r2SCAN, with a whole hole predicts that Co2O3 (R-3c) (element: O, hole: whole) has an O K-edge E_0 (first inflection, FCH) of 530.6 eV, a photon energy of the first O K-edge NEXAFS peak (FCH) of 531.1 eV, an absorption cross-section at the first O K-edge peak with a full core hole of 1.555 Mb and an O K-edge XANES main peak position with a full core hole of 531.1 eV. r2SCAN meta-GGA predicts that Sn2CoZr6 (P-62m, hexagonal) has a ΔH_f of -0.45 eV per atom. GGA-PBEsol predicts that Ru4Co2V2Ta3TiCaSb7 (R3m, rhombohedral) has an incompressibility of 133 GPa. r2SCAN meta-GGA predicts that the (100) surface of Be2GeO4 (I-4) has an E_vac − E_VBM of 7.79 eV. r2SCAN+rVV10 predicts that ZrTeSe2 (Pm, monoclinic) has a density ρ of 6.02 g/cc, an energy relative to competing phases of 48 meV/atom and a cohesive energy of the solid of 4.60 eV per atom. r2SCAN+rVV10 predicts that Sc2MgS3 (Immm, orthorhombic) has a shear modulus of 61 GPa and a Young's modulus of 151 GPa. HSE06 hybrid DFT gives AlLaTeO6 (P-6c2, hexagonal) a calculated smallest direct gap of 5.88 eV, a calculated band gap with SOC of 5.55 eV, a density ρ of 5.59 g/cc and an energy relative to competing phases of -41 meV/atom. r2SCAN meta-GGA gives Al4Zr2Ho3 (P6_3/mcm, hexagonal) (remark: 4f moments left out) a maximum on-site magnetic moment of 0.65 μ_B, a μ_0M_s of 0.17 T, a magnitude of the spin polarisation P at the Fermi energy of 9 % and an energy of the lowest non-ferromagnetic order relative to the ferromagnetic state of 28 meV per magnetic atom. r2SCAN meta-GGA predicts that YSbO4 (P2/c, monoclinic) has an atomic volume of 12.6 Å^3/atom. HSE06 hybrid DFT gives ordered CoSb2.25As0.75 (R3, rhombohedral) a calculated smallest direct gap of 0.73 eV. r2SCAN meta-GGA predicts that VCuLi2Se4 (P-42m, tetragonal) (temperature: 300) has a maximum directional lattice thermal conductivity at 300 K from the Boltzmann transport equation with r2SCAN of 6.94 W/m-K, an average LTC at 300 K excluding isotope scattering, from r2SCAN Boltzmann transport calculations of 3.70 W/m-K, a four-phonon scattering fraction for heat-carrying modes at 300 K from the Boltzmann transport equation with r2SCAN of 32.9 %, a phonon mean free path at which the normalized cumulative κ_L reaches 0.5 (BTE with r2SCAN, T = 300 K) of 54.0 nm, a κ_L along a at 300 K (BTE, r2SCAN) of 1.98 W/m-K and a r2SCAN lattice thermal conductivity κ_L in the b direction at 300 K from the phonon Boltzmann equation of 1.98 W/m-K. r2SCAN meta-GGA gives AlSc3O6 (R-3, rhombohedral) a density ρ of 3.90 g/cc, an energy relative to competing phases of -1 meV/atom and a cohesive energy of the solid of 6.99 eV per atom. r2SCANh predicts that CdRb2SiTe2Se2 (Fmm2, orthorhombic) has a calculated E_gap of 2.50 eV. As measured, HfGeTe4 (Cmc21) has a volume of 29.03 Å³/atom (290 K, diffraction). rev-vdW-DF2 predicts that HfGeTe4 (Pmn21) has an atomic volume of 32.4 Å^3/atom. r2SCAN meta-GGA predicts that the (001) surface of MgTe2 (Pnnm) has a surface energy γ of 0.33 J m-2. r2SCAN meta-GGA predicts that Sc4MgLi2Ge2Si6O24 (P-1, triclinic) has an incompressibility of 78 GPa. r2SCAN+rVV10 gives VTaCu2Ag2Cs2Te8 (P2_1, monoclinic) a total magnetic moment per atom of 0.00 μ_B/atom. r2SCAN meta-GGA predicts that SnCoZr (P-62m, hexagonal) has a current spin polarisation (positive for majority spin) of 0.00 %, a minimum plasma frequency over all directions of 0.86 eV, an ω_p (maximum over directions) of 2.81 eV, a ρ × λ of 51.6 10⁻¹⁶ Ω m², a resistivity–mean free path product along the most favorable axis of 20.7 10⁻¹⁶ Ω m² and a (ρλ)_max (worst axis) of 203.3 10⁻¹⁶ Ω m². Boltzmann equation in PET-MAD, on a structure that the potential relaxed and DFT didn't gives ordered Mg0.5Zn0.5Te (P-4m2, tetragonal) (temperature: 300) an average κ_L at 300 K (MLIP, BTE) of 14.73 W/m-K, a lattice thermal conductivity along the most conductive direction at 300 K from the Boltzmann transport equation with a machine-learned potential of 15.68 W/m-K, a κ_L along the lowest-κ direction at 300 K (MLIP, BTE) of 12.84 W/m-K, a max-to-min anisotropy ratio of the phonon thermal conductivity at 300 K from BTE calculations with a machine-learned force field of 1.22, a Tr(κ_L)/3 of the isotope-pure crystal at 300 K from the phonon Boltzmann equation with an ML interatomic potential of 15.37 W/m-K and an average phonon linewidth as a percentage of frequency at 300 K from a BTE calculation with a machine learning potential (MLP) of 0.82 %. HSE06 hybrid DFT predicts that ZnSi7P2 (P-4m2, tetragonal) has a calculated smallest direct gap of 0.87 eV, a density ρ of 2.73 g/cc and an energy relative to competing phases of 29 meV/atom. r2SCAN meta-GGA gives CsAlC2N4 (I-42d, tetragonal) a ΔH_f of -0.61 eV per atom. Measurements on IrP2 (P21/c) find an optical gap of 1.1 eV (arsenopyrite, single crystal, 295 K, contains 0.24 wt% Sn and 0.006 wt% Cu, optical absorption). HSE06 hybrid DFT gives iridium diphosphide (P2_1/c, monoclinic) a calculated E_gap of 1.17 eV. HSE06 hybrid DFT predicts that W2SiS6 (P-3m1) has a calculated smallest direct gap of 2.14 eV. When Co2Gd (Fd-3m) is measured, the saturation magnetisation is 0.65 T (293 K). r2SCAN meta-GGA gives C15 Co2Gd a maximum on-site magnetic moment of 7.41 μ_B, a μ_0M_s of 1.27 T, a magnitude of the spin polarisation P at the Fermi energy of 77 % and an energy of the lowest non-ferromagnetic order relative to the ferromagnetic state of -119 meV per magnetic atom. r2SCAN with independent particles and HSE06's gap, where absorption reaches 1 per μm predicts that InKI2 (Pnma, orthorhombic) (remark: by direct transitions alone, 0.11 eV above the indirect gap) has a threshold energy hν for an absorption coefficient of 1 per micron of 1.53 eV. In experiments on Al (Fm-3m), the cohesive energy is 3.39 eV per atom (0 K). In experiments on Al (cubic, Fm-3m), the density is 2.7 g/cm³ (293 K). r2SCAN meta-GGA gives aluminum (I-43m, cubic) (non-spin-polarized) a density ρ of 2.74 g/cc, a cohesive energy of the solid of 3.53 eV per atom and a DOS(E_F) of 0.35 per eV per atom. r2SCAN+rVV10 predicts that ordered Sn2SiTe0.25Se1.25S2.5 (P1, triclinic) has a density ρ of 4.34 g/cc, an energy relative to competing phases of 41 meV/atom and a cohesive energy of the solid of 3.90 eV per atom. r2SCAN+rVV10 predicts that Sn4CaTe5 (Imm2, orthorhombic) has an atomic volume of 31.9 Å^3/atom. r2SCANh gives TiZrBi2O7 (P4_1, tetragonal) a clamped-ion dielectric permittivity ε(∞) of 5.16, a min. optical phonon freq. (Γ point) of 39 1/cm and a highest zone-centre vibrational frequency including the LO shift of 839 1/cm. r2SCAN meta-GGA predicts that a (102)-oriented Cd2OSe surface (I-42d, tetragonal) has a surface energy γ of 0.51 J m-2. r2SCAN meta-GGA predicts that MgScTe2 (Pmma) has an incompressibility of 57 GPa. r2SCAN meta-GGA predicts that GaInAuAgTe3Se (P1, triclinic) has an energy relative to competing phases of 47 meV/atom.